Calculated properties

Compound & Space group & System & Theory & Result & expt. \\
\hline
Cd$_{2}$SnGeAs$_{4}$ & I$\bar{4}$2m, tetragonal & (100) slab, 11.8-Å-thick slab & hybrid DFT (HSE06) & ionisation energy 5.34 eV & - \\
SrPb$_{3}$Ti$_{4}$O$_{12}$ & Amm2, orthorhombic & neutral missing Pb atom (VPb) (site 1 of 3), 40-atom supercell & DFT (r2SCAN) & mean outward relaxation of the nearest neighbours around the defect 0.046 Å; displacement d$_{max}$ of the most displaced host atom 0.495 Å & - \\
wurtzite-derived Zn$_{2}$PN$_{3}$ & - & - & DFT (r2SCAN) & a-axis lattice constant 9.329 Å; lattice constant b 5.448 Å; cell length c 4.931 Å & a = 9.418, b = 5.44, c = 4.948 Å (powder X-ray diffraction, on the paper's own axes) \\
ZrPd$_{5}$Ag$_{2}$ & I4/mmm, tetragonal & - & EAM (force field) & lowest zone-center optical phonon frequency (negative if imaginary) 81.86 1/cm & - \\